rhombohedral CsNO3 in No. 167 | r²SCAN+rVV10 | volume: 22.4 Å³/atom [lab value: CsNO3 (P31): volume 17.70 Å³/atom (diffraction)]
rhombohedral Cs2Dy2SeS3 in No. 166 | r²SCAN+rVV10 | shear modulus: 28 GPa | Young's modulus: 70 GPa
Ba8Ag2SnTe5 in I4/mmm | HSE | theoretical band gap: 0.11 eV
monoclinic YNi11Si in No. 12 | r²SCAN | magnetic moment: 0.39 μB/atom
triclinic Cs24Sn7As2Te22Se in No. 1, no spin | HSEsol | density: 4.63 g/cm³
tetragonal HfAl2Si (112) surface in No. 139 | r²SCAN | surface energy: 1.26 J/m2
Pd4Sb7P in R3 | r²SCAN | bulk modulus: 99 GPa
tetragonal Hf3GeO8 in No. 121 | HSE | bulk modulus in HSE06: 228 GPa | shear modulus in HSE06: 50 GPa | Young's modulus in HSE06: 140 GPa
trigonal Hf35TlSn3GeC28Sb10 in No. 143 | r²SCAN | volume: 16.8 Å³/atom
rhombohedral Ta7Se4S9 in No. 146 | r²SCAN+rVV10 | volume: 19.4 Å³/atom
trigonal Cs3AuI2 in No. 164 | r²SCAN+rVV10 | electrons' distance to the next band at their edge: 0.40 eV | holes' least distance to the next band, among the states near their edge: 0.61 eV | hole mass in the lightest direction: 2.03 mₑ | hole mass in the heaviest direction: 3.92 mₑ | distance from the holes' edge to the other spin's: 0.00 eV | holes' distance to the next band at their edge: 0.80 eV
tetragonal KCo2S2 in No. 139 | r²SCAN (remark: the magnetic order is undecided) | largest atomic moment: 2.20 μB | magnetisation: 0.00 T | size of the spin polarisation at Fermi level: 0.00 % | lead of parallel spins over the best other order: -1 meV per magnetic atom